Calculated properties

## ordered Zr₀.₂₅Hf₀.₇₅S₂, two-dimensional structure, with the lattice vectors of ZrPb₃S₈
HSE06 results
calculated VBM–CBM gap: 2.47 eV

## Sb4SeS (P-3m1)
PBE+D3 results
calculated VBM–CBM gap: 0.00 eV

## ordered Ta₀.₅Nb₀.₅N (P6̄m2), P6̄m2-ordered, unlike-pair fraction 25%
PBEsol results
calculated VBM–CBM gap: 0.00 eV

## ordered Sn₀.₂Ge₀.₁Si₀.₇ (Cm), biaxial ε∥ = -1%, (010) plane
HSE06@PBE results
calculated VBM–CBM gap: 0.94 eV

## Pb₃SO₆, two-dimensional structure
LDA results
calculated VBM–CBM gap: 2.63 eV

## TiGeO₄ (F4̄3m), with the lattice vectors of SiGeO₄
HSE06 results
calculated VBM–CBM gap: 6.98 eV

## tetragonal ZrO₂
GW (G0W0@PBEsol) results
calculated VBM–CBM gap: 5.64 eV
measured: band gap 5.8 eV (tetragonal)

## TiVP₂ (Imm2), biaxial ε∥ = +0.8%, (010) plane
LDA results
calculated VBM–CBM gap: 0.00 eV

## BaFCl (P4/nmm), biaxial ε∥ = -1.5%, (100) plane
AM05 results
calculated VBM–CBM gap: 5.81 eV

## HfGeO₄ (P4̄m2), with the lattice vectors of HfZrO₄
HSE06@PBE results
calculated VBM–CBM gap: 1.21 eV

## ordered In₀.₅Al₀.₅Sb (Cm), +1% strain applied along the [010] axis
PBEsol results
calculated VBM–CBM gap: 0.00 eV

## InB7N8 (Amm2), at 2 GPa
LDA results
remark: doubtful: the gap is so narrow that the bands may be crossed or inverted
calculated VBM–CBM gap: 0.08 eV

## ordered Zr₀.₅Ti₀.₅O₂ (P2₁/m), at p = 9 GPa
PBE results
calculated VBM–CBM gap: 2.88 eV
measured: Zr0.5Ti0.5O2 (alloy, Pbcn) at ambient pressure: band gap 3.65 eV (diffuse reflectance at room temperature)

## ordered Ge₀.₂₅Si₀.₇₅O₂ (P4̄), +2% strain applied along the [100] axis
HSE06@PBE results
calculated VBM–CBM gap: 7.06 eV

## ScInGaAlO₆ (R3), biaxial ε∥ = +3%, (0001) plane
rev-vdW-DF2 results
calculated VBM–CBM gap: 2.55 eV

## La₂Ag₂ZnSn (Pc), with the lattice vectors of La₂Pd₂ZnSn
vdW-DF results
calculated VBM–CBM gap: 0.00 eV

## LaAsO₄ (I4₁/amd), at p = 8 GPa
HSE06+D3(BJ)-ATM results
calculated VBM–CBM gap: 6.23 eV

## rutile HfO₂
HSE06@PBE results
calculated VBM–CBM gap: 5.77 eV
measured: HfO2 (phase not stated): band gap 5.5 eV (approximate)

## BaSrHf2O6 (Imm2), at 10 GPa
HSE06+D3(BJ)-ATM results
calculated VBM–CBM gap: 5.65 eV

## Ru₂PtNi (P3m1), biaxial ε∥ = -1%, (0001) plane
optB88-vdW results
calculated VBM–CBM gap: 0.00 eV

## Mg₂YTaO₆ (P4/mmm), with the lattice vectors of Mg₂ScTaO₆
rev-vdW-DF2 results
calculated VBM–CBM gap: 0.22 eV

## cubic double perovskite Sr₂MnWO₆
r2SCAN results
calculated VBM–CBM gap: 0.40 eV

## Sn5S4Te (I4/m)
rVV10 results
calculated VBM–CBM gap: 0.00 eV

## Ge₂N₂O (Cmc2₁), biaxial ε∥ = +1.6%, (001) plane
PBEsol results
calculated VBM–CBM gap: 2.63 eV